Calculated properties

| formula | space group | system | method | remark | atomic volume [A^3/atom] | experiment |
|---|---|---|---|---|---|---|
| bismuth(III) iodide (BiI₃) | P3̄, trigonal | (0001) biaxial strain, ε = +1.2% | PBE+D3(BJ) | - | 46.1 | unstrained BiI3 (P-3): volume = 41.94 Å³/atom (diffraction) |
| beta-cristobalite-type germanium(IV) oxide | I4̄2d, tetragonal | - | rVV10 | - | 16.0 | GeO2 (P42/mnm): volume = 9.26 Å³/atom (diffraction) |
| Al₃As₂Sb | Cm, monoclinic | (001) biaxial strain, ε = +1% | LDA | - | 24.8 | - |
| AgO₆SbV₂ | R3, rhombohedral | - | CHGNet 0.3.0 (machine-learned potential) | - | 13.4 | - |
| AuBiCl₄ | Cmmm, orthorhombic | - | revPBE+D3(BJ) | - | 28.4 | - |
| Ga₂Pd₂Sm | I4/mmm, tetragonal | (110) biaxial strain, ε = +1% | SevenNet-l3i5 (machine-learned potential) | doubtful: it relaxed to a cell whose proportions differ from the given one's by over 8% | 19.3 | unstrained Ga2Pd2Sm (I4/mmm): volume = 18.52 Å³/atom (298 K, diffraction) |
| Ru2PtAgAl | I4mm | - | PBE | - | 14.9 | - |
| ordered Sn₀.₅Ge₀.₅ | P6₃mc, hexagonal | - | PBE | - | 30.5 | - |
| CIn₂S | R3̄m, rhombohedral | - | PET-MAD-S 1.6 (machine-learned potential) | - | 16.8 | - |
| Br₂CaH₁₂O₆ | P321, trigonal | -0.5% axial strain in the [0001] direction | LAK | - | 10.5 | unstrained Br2CaH12O6 (P321): volume = 11.04 Å³/atom (diffraction) |
| yttrium monoaluminate (YAlO₃) | R3̄c, rhombohedral | - | PBE | - | 10.3 | YAlO3 (P63/mmc): volume = 12.34 Å³/atom (diffraction) |
| FH₂La | P4/mmm, tetragonal | - | PET-MAD-S 1.6 (machine-learned potential) | - | 25.7 | - |
| Al₇As₃P₄ | Cm, monoclinic | - | PET-OMAD-S (machine-learned potential) | - | 21.4 | - |
| Co₄NiSi₁₀ | Immm, orthorhombic | (001) biaxial strain, ε = +0.8% | PBEsol | - | 12.7 | - |
| ordered In₀.₂Ga₀.₈Sb | R3m, rhombohedral | - | LDA | - | 29.0 | - |
| MnScVZr | Pmmm, orthorhombic | - | SevenNet-l3i5 (machine-learned potential) | not the ground state | 17.5 | - |